Calculated properties

* SrCaAg2P2 (No. 164): r2SCAN computed dE_g^dir/d ln V -3.30 eV, modulus of hydrostatic compression 61.0 GPa
* CaSc3Se4 (No. 65): r2SCAN bulk modulus B_0 77 GPa
* Na2Cu2Zr3S8 (No. 12): HSE06 computed band-gap energy 1.6 eV
* Ti2Mn2Ir2GeSi (No. 115): r2SCAN magnetic moment per atom 0.0 μ_B/atom
* Li2PtGa (No. 216): r2SCAN volume per atom 14 Å³/atom; vs experiment: volume 13.97 Å³/atom (diffraction)
* Hf3Pd2Si4 (No. 12): HSE06 computed band-gap energy 0.0 eV
* CsRb3I4 (No. 221): r2SCAN+rVV10 computed E_g^dir (with SOC) 4.05 eV
* Na4LiBiO5 (No. 12): r2SCAN effective mass m_n* for electrons 8° away from the c axis 0.35 m_0, electron effective mass along [010] 0.49 m_0, electron effective mass at 8° from the normal to the bc plane 0.57 m_0
* C26H30O19 (C2): r2SCAN+rVV10 shifted to the HSE06 gap index of refraction at 589 nm along a principal axis tilted 25° from a 1.55, n_b(589 nm) 1.88, n (λ = 589 nm, E at 32° to c) 1.91
* La3Co2Si3 (No. 11): r2SCAN DOS at the Fermi level 0.46 per eV per atom
* BaCuIn4 (Pmma): r2SCAN optical dielectric constant (real part, 633 nm) -6.5, optical dielectric constant (imaginary part, 633 nm) 31
* SrLa3Ni8 (R3m): r2SCAN mean atoms-in-molecules (AIM) charge on Sr 1.14 e, mean atoms-in-molecules (AIM) charge on La 1.14 e, mean atoms-in-molecules (AIM) charge on Ni -0.57 e
* GaGeSb (No. 166): r2SCAN+rVV10 density of states at the Fermi energy including spin-orbit interaction 0.05 per eV per atom
* ScPt2Au (No. 123): r2SCAN shear modulus 83.6 GPa, Young's modulus (Y) 220 GPa, Poisson ratio 0.31, volumetric mass density 16.1 g/cm3, modulus of hydrostatic compression 196 GPa, universal anisotropy 0.20
* LaIrPtAl5 (No. 44): r2SCAN volume per atom 19 Å³/atom
* Ba2CuH5 (I4mm): r2SCAN computed band-gap energy 0.0 eV
* ScPt2In (No. 123): r2SCAN DOS at the Fermi level 0.41 per eV per atom
* Sr(IO3)2·H2O (No. 15): r2SCAN non-SOC r2SCAN band gap 4.14 eV
* Ti4W2Ge3C3 (No. 15): r2SCAN Ti 3d PDOS per atom integrated over occupied states 2.9, titanium 3d band centre (filled states only, Fermi level at zero) -2.89 eV, W 5d PDOS per atom integrated over occupied states 4.9, tungsten 5d band centre (filled states only, Fermi level at zero) -3.83 eV, Ge 4s PDOS per atom integrated over occupied states 1.4, germanium 4s band centre (filled states only, Fermi level at zero) -9.12 eV
* Ho3In5 (No. 63): r2SCAN Im ε_inter at ħω = 3 eV 14, Im ε_inter at ħω = 5 eV 8.0
* Rh3Pd2Pt3 (No. 12): r2SCAN mean atoms-in-molecules (AIM) charge on Rh 0.17 e, mean atoms-in-molecules (AIM) charge on Pd 0.04 e, mean atoms-in-molecules (AIM) charge on Pt -0.20 e
* K8BaSe6 (No. 121): r2SCAN+rVV10 optical reflectivity R at 450 nm 11 %, optical reflectivity R at 550 nm 9 %, optical reflectivity R at 633 nm 21 %, optical reflectivity R at 650 nm 26 %
* Co2P5O15 (No. 13): r2SCAN+U volumetric mass density 3.20 g/cm3
* Rb3K2NpS6 (No. 12): r2SCAN+rVV10 computed minimum direct band gap 0.59 eV, computed SOC-corrected band gap 0.43 eV
* La2Ir4ZnSn3 (P-4m2): r2SCAN DOS at the Fermi level 0.64 per eV per atom
* YNbSn (No. 129): r2SCAN magnetic moment per atom 0.2 μ_B/atom
* Rb3Pa3HfSe8 (No. 166): r2SCAN+rVV10 formation enthalpy -1.5 eV per atom
* Rb3Np2O5F2 (No. 139): r2SCAN in-plane (ab) hole effective mass 5.7 m_0
* ZnMnIrO6 (P-31c): r2SCAN+U splitting between the top valence band and the next same-spin band 0.00 eV
* Rb2Sr2UO6 (C2/m): r2SCAN shifted to the HSE06 gap + SOC direct optical absorption onset E_onset at 1 μm⁻¹ 4.40 eV, computed onset–gap separation (E_onset − E_gap) 0.51 eV, direct optical absorption onset E_onset at 10 μm⁻¹ 5.36 eV, linear absorption coefficient (direct transitions, 589 nm) 0.00 per μm, ideal solar cell efficiency η (thickness L = 0.5 μm, direct absorption) 0.0 %
* Ca2BiSbO6 (No. 146): r2SCAN computed dE_g^dir/d ln V -1.57 eV, modulus of hydrostatic compression 116 GPa
* Ta5Ga2Ge (I4/mcm): r2SCAN nearest-neighbour Ga–Ga distance 2.49 Å, minimum Ta–Ga interatomic distance 2.60 Å, minimum Ta–Ge interatomic distance 2.74 Å